Computed values

When Li₄CaMgSi₂ (space group R3m, #160) (+2% biaxial strain in the (0001) plane) is calculated with PBEsol, the energy relative to the unstrained cell is -0.359 meV/atom and the mean in-plane stress, positive in tension is -0.131 GPa.
When ordered Ga₁.₅Al₀.₅O₃ (space group R3, #146) (-3% biaxial strain in the (0001) plane) is calculated with MACE-MPA-0 (machine-learned potential), the energy relative to the unstrained cell is 26.67 meV/atom and the mean in-plane stress, positive in tension is -15.36 GPa.
We ran PBEsol on ordered Sn₀.₇₅Si₁.₂₅GeC (space group P3m1, #156) and found that its volume is 17.6 Å³/atom.
When ordered Hf₀.₄Zr₀.₆O₂ (space group C2/m, #12) (+3% shear strain between [001] and [010]) is calculated with r2SCAN, the energy relative to the unstrained cell is 2.241 meV/atom and the shear stress is 2.208 GPa.
When ScSiGeNbO8 (space group I-4m2) is calculated with SevenNet-l3i5 (machine-learned potential), the volume is 11.2 Å³/atom.
We ran PET-OMAD-S+D3(BJ) (machine-learned potential) on Zn₆S₂Se₃Te (space group P3m1, #156) and found that its volume is 21.5 Å³/atom.
We ran r2SCAN on ordered GeS₀.₂₅Se₀.₂₅Te₀.₅ (space group Pm, #6) (-2% biaxial strain in the (001) plane) and found that its calculated band gap is 0.28 eV.
When AlWCN (space group P3m1, #156) is calculated with PBEsol, the lowest optical phonon at the zone centre (negative if imaginary) is 140.9 cm⁻¹.
When RbCu₃HfSe₄ (space group P4̄3m, #215) is calculated with r2SCAN, the calculated band gap is 1.34 eV.
We ran PBEsol+D3(BJ) on GaIn₅P₃As₃ (space group P3m1, #156) and found that its formation energy is -0.15 eV/atom.
We ran PBE+U on Cd2Ni2OF6 (space group Fd-3m) and found that its largest spin moment on one atom is 1.830 μB.
We ran PET-OMat-S (machine-learned potential) on CoPt₂Ni (space group Cmmm, #65) (+0.75% biaxial strain in the (100) plane) (remark: not the ground state) and found that its energy relative to the unstrained cell is 1.750 meV/atom and its mean in-plane stress, positive in tension is 2.760 GPa.
We ran PBEsol+D3(BJ) on 2H-copper aluminum dioxide and found that its static dielectric constant is 9.6. In the lab, CuAlO2 (R-3m) shows a static permittivity of 9.3 (single crystal, in the basal plane, infrared reflectance and fringe fit).
When InSc2AlN4 (space group P-4m2) (+1.5% biaxial strain in the (001) plane, other dimensions held) is calculated with PBEsol, the energy relative to the unstrained cell is 5.880 meV/atom and the mean in-plane stress, positive in tension is 4.744 GPa.
When C36 TiCo2 (space group P63/mmc) (-2% uniaxial strain along [0001]) is calculated with PBEsol, the lattice constant a is 4.667 Å, the lattice constant c is 14.81 Å, the density is 7.883 g/cm³, the mean distance to the nearest neighbour is 2.418 Å, the shortest distance from Ti to its first shell of neighbours is 2.666 Å and the longest distance from Ti to its first shell of neighbours is 2.852 Å. When unstrained TiCo2 (MgNi2 type (C36), P63/mmc) is measured, a = 4.729, c = 15.423 Å (X-ray diffraction).
We ran LDA on ordered W₀.₅Mo₀.₅S₀.₂₅Te₁.₇₅ (space group Pm, #6) (+1% uniaxial strain along [100]) and found that its electron effective mass is 0.62 m_e.
When Mg₄SnS₃Te₂ (space group I4mm, #107) is calculated with LDA, the formation energy is -1.01 eV/atom.
We ran PBE on AlCu (space group Pm3̄m, #221) (at 8 GPa) and found that its lattice constant a is 2.930 Å, its density is 5.973 g/cm³, its mean distance to the nearest neighbour is 2.538 Å, its shortest distance from Al to its first shell of neighbours is 2.538 Å, its longest distance from Al to its first shell of neighbours is 2.538 Å and its change in volume is -5.542 %. As measured, AlCu (η, C2/m) at ambient pressure has a density of 5.31 g/cm³.
We ran PET-OMAD-S+D3(BJ) (machine-learned potential) on WCrO₆ (space group Pm, #6) and found that its volume is 14.5 Å³/atom.
When elemental cadmium (Cd) (space group Fm3̄m, #225) is calculated with PBEsol, the volume is 20.7 Å³/atom. As measured, Cd (P63/mmc) has a volume of 21.59 Å³/atom (diffraction).
We ran PBEsol on PbSrSn2O6 (space group P4/mmm) and found that its electron effective mass is 0.19 m_e.
When InB₂P₃ (space group Cmcm, #63) is calculated with LDA, the density of states within about 0.4 eV of the Fermi level is 0.177 states/eV per atom.
We ran r2SCAN on ordered Na₀.₅Li₀.₅Te₀.₂₅Se₀.₇₅ (space group P3m1, #156) and found that its calculated smallest direct gap is 0.404 eV.
We ran BLYP on NaLaZr₂O₆ (space group P4/mmm, #123) (at 2 GPa) and found that its calculated band gap is 3.18 eV.
When antiferrodistortive strontium titanium trioxide is calculated with r2SCAN, the lowest optical phonon at the zone centre (negative if imaginary) is -88.02 cm⁻¹.
When open-framework elemental silicon (Si24) (space group Cmcm, #63) is calculated with Tersoff (force field) (remark: without LO-TO splitting), the highest zone-center phonon is 558 cm-1. Experiment gives Si (diamond, Fd-3m) a highest zone-centre phonon of 520.2 cm⁻¹ (single crystal, 298 K, Raman scattering).
When CaMgNH (space group I4̄m2, #119) is calculated with mBJ, the electron effective mass is 0.58 m_e.
When dipalladium silicide (Pd₂Si) (space group P6₃/mmc, #194) (at 10 GPa) is calculated with PBE, the lattice constant a is 4.150 Å, the lattice constant c is 5.507 Å, the density is 9.743 g/cm³, the mean distance to the nearest neighbour is 2.515 Å and the mean distance from the Pd site to its first shell of neighbours is 2.718 Å. In the lab, Pd2Si (Fe2P type, P-62m) at ambient pressure shows a density of 9.589 g/cm³ (X-ray density).
We ran PBE on InBNSb (space group P3m1, #156) (+0.75% biaxial strain in the (11-20) plane) and found that its density of states at the Fermi level is 0.180 states/eV per atom, its energy relative to the unstrained cell is 1.245 meV/atom and its mean in-plane stress, positive in tension is 1.388 GPa.
When SiGeO4 (space group Cmmm) (-2.25% biaxial strain in the (001) plane) is calculated with GW (G0W0@PBE), the calculated band gap is 5.96 eV.
When TiZr2Zn (space group R-3m) is calculated with PBE, the density is 6.301 g/cm³, the mean distance to the nearest neighbour is 2.924 Å, the lattice constant a is 4.801 Å, the lattice constant c is 11.71 Å and the mean distance from the Zn site to its 8 nearest neighbours is 2.936 Å.
We ran PBEsol on GeSb₂S₂Te₂ (space group I4̄m2, #119) and found that its volume is 27.3 Å³/atom.